DFT results

Bi1 O6 Sc1 Te1 (space group P-31c) | r2SCAN meta-GGA | electron eff. mass (ab plane): 0.51 mₑ | effective electron mass in the c direction: 0.74 mₑ
Ca3 Cu2 Ni7 (space group R-3m) | r2SCAN meta-GGA | minimum nickel–copper bond distance d_min: 2.45 angstrom | nearest-neighbour Ni–Ni distance: 2.48 angstrom | minimum calcium–nickel bond distance d_min: 2.86 angstrom | minimum calcium–copper bond distance d_min: 2.87 angstrom
cotunnite HfO2 (space group Pnma) | r2SCAN meta-GGA | B/G ratio: 2.41 | P-wave velocity VP: 5.76 km/s | vt: 2.98 km/s | Debye sound velocity vD: 3.34 km/s | θ_Debye: 463 K | minimum lattice thermal conductivity: 1.4 W m⁻¹ K⁻¹; vs lab value: HfO2 (P21/c): Debye temperature = 484 K (polycrystal, from elastic constants, from sonic-resonance elastic moduli)
Ba2 In6 Mg1 (space group P-3m1) | r2SCAN meta-GGA | Mg quadrupolar coupling magnitude: 1.46 MHz | Mg NQR frequency ν_NQR (highest line): 0.438 MHz | principal component of the electric field gradient at the indium site: -9.15 ×10²¹ V/m² | ηQ(In): 0.77 | In quadrupolar coupling magnitude: 171 MHz | In NQR frequency ν_NQR (highest line): 27.0 MHz
Mn2 O8 Sr3 Y1 (space group Amm2) | r2SCAN+U | magnetization: 0.45 T | spin polarization at EF: 100 %
Pd1 Si3 Sr2 Zn4 (space group P-4m2) | HSE06 hybrid DFT | calculated electronic band gap: 0.0 eV
Mo2 Na2 O7 (space group Cmce) | r2SCAN meta-GGA | mean net atomic charge of Na from Bader analysis: 0.90 e | mean net atomic charge of Mo from Bader analysis: 2.76 e | mean net atomic charge of O from Bader analysis: -1.05 e
Si1 Te4 Zr1 (space group Cmc2_1) | r2SCAN+rVV10 | distance to the convex hull: 14 meV per atom | atomization energy per atom: 4.04 eV per atom | mass density: 5.95 g/cm³ | energy of formation including the spin-orbit interaction: -0.560 eV per atom
F3 Rb1 Sr1 (space group P4/mbm) | r2SCAN meta-GGA | mean Rb Bader volume: 28.0 Å³ | mean Sr Bader volume: 16.8 Å³ | mean F Bader volume: 18.7 Å³
Ga1 Rh1 Zn2 (space group P2_1/m) | r2SCAN meta-GGA | 11 component of the elastic stiffness tensor in Voigt notation: 193 GPa | 12 component of the elastic stiffness tensor in Voigt notation: 103 GPa | 13 component of the elastic stiffness tensor in Voigt notation: 84.2 GPa | 22 component of the elastic stiffness tensor in Voigt notation: 225 GPa | 23 component of the elastic stiffness tensor in Voigt notation: 99.1 GPa | 33 component of the elastic stiffness tensor in Voigt notation: 246 GPa
YMg3Pt2 (space group Pmc21) | r2SCAN meta-GGA | plasma frequency: 4.18 eV | √⟨v_F²⟩: 5.35 ×10⁵ m/s | λ × ρ0: 17.0 ×10⁻¹⁶ Ω m² | min. plasma freq.: 3.34 eV | largest principal value of ωp: 4.91 eV | ρ × λ (best axis): 11.6 ×10⁻¹⁶ Ω m²
Ag2 Al3 Ca2 (space group C2/m) | r2SCAN meta-GGA | imaginary part of the interband dielectric function at 3 eV: 9.3 | imaginary part of the interband dielectric function at 5 eV: 4.3
Bi2Cu2Al2S3Cl8 (space group P63/m) | HSE06 hybrid DFT | calculated smallest direct band-gap energy Eg,dir: 2.27 eV | calculated SOC-corrected band gap: 1.55 eV | calculated SOC-corrected minimum direct gap: 1.55 eV
Al1 Y2 Zn2 (space group Immm) | r2SCAN meta-GGA | principal component of the electric field gradient at the aluminum site: -0.42 ×10²¹ V/m² | ηQ(Al): 0.39 | Al quadrupolar coupling magnitude: 1.50 MHz | Al NQR frequency ν_NQR (highest line): 0.438 MHz
Cu1 I1 P4 (space group P2_1) | r2SCAN meta-GGA | mean Cu Bader volume: 15.8 Å³ | mean P Bader volume: 20.3 Å³ | mean I Bader volume: 43.7 Å³
F5 Sc1 Sn1 (space group Immm) | r2SCAN meta-GGA | B/G ratio: 3.24 | P-wave velocity VP: 5.27 km/s | vt: 2.46 km/s | Debye sound velocity vD: 2.77 km/s | θ_Debye: 320 K | minimum lattice thermal conductivity: 0.85 W m⁻¹ K⁻¹
C26H28N4O10 (space group P-1) | r2SCAN+rVV10 shifted to the HSE06 gap | calculated onset energy in excess of the band gap Eg: 0.00 eV | optical absorption edge at 10 μm⁻¹ (direct transitions only): 2.61 eV | direct optical absorption coefficient α at λ = 589 nm: 0.00 per μm | η_max of an ideal 0.5 μm thick solar cell (direct transitions only): 10.6 %
In7 Pt2 Y1 (space group I4/mmm) | r2SCAN meta-GGA (remark: metallic, and in good metals electrons carry most of the heat) | B/G ratio: 2.29 | P-wave velocity VP: 3.70 km/s | vt: 1.95 km/s | Debye sound velocity vD: 2.18 km/s | θ_Debye: 227 K | minimum lattice thermal conductivity: 0.52 W m⁻¹ K⁻¹
TmAgTe2 (space group P-421m) | r2SCAN+rVV10 | ΔE(VB1–VB2): 0.17 eV
Al4 Au2 Ba1 (space group Pnma) | r2SCAN meta-GGA | Fermi-level DOS projected onto Ba 5d orbitals (per eV per Ba atom): 0.42 | Fermi-level DOS projected onto Au 5d orbitals (per eV per Au atom): 0.059 | Fermi-level DOS projected onto Al 3p orbitals (per eV per Al atom): 0.28
Al12 Ce3 Ru4 (space group P6_3/mmc) | r2SCAN meta-GGA | maximum sphere-projected spin moment: 0.63 Bohr magnetons | energy of the most stable non-altermagnetic spin configuration with respect to the most stable altermagnetic one: -16 meV per magnetic atom
TiTa8Nb2 (space group C2/m) | r2SCAN meta-GGA | nearest-neighbour Nb–Nb distance: 2.83 angstrom | nearest-neighbour Ta–Ta distance: 2.84 angstrom | minimum tantalum–niobium bond distance d_min: 2.85 angstrom | minimum titanium–tantalum bond distance d_min: 2.86 angstrom
Ag1 In4 Mn1 S8 (space group R3m) | r2SCAN meta-GGA | mean Ag Bader volume: 22.2 Å³ | mean Mn Bader volume: 10.7 Å³ | mean In Bader volume: 16.2 Å³ | mean S Bader volume: 26.6 Å³
La1 Ni1 Pt1 Sb2 (space group P4/nmm) | r2SCAN meta-GGA | DOS at the Fermi level: 0.34 per eV per atom